1. WN (P63mc): r²SCAN cell volume per atom 11.8 Å3/atom; vs experiment: WN (P-6m2): volume 10.23 Å³/atom (diffraction)
2. Ag3Cu3Sn2 (#6): DFT-LDA cell volume per atom 15.7 Å3/atom
3. hexagonal-diamond Ge (P63/mmc): GFN1-xTB (tight binding) cell volume per atom 24.3 Å3/atom; vs experiment: Ge (Fd-3m): volume 22.64 Å³/atom (298 K, diffraction)
4. TiTaGe2Si2 (C2): MACE-MPA-0 (machine-learned potential) cell volume per atom 15.2 Å3/atom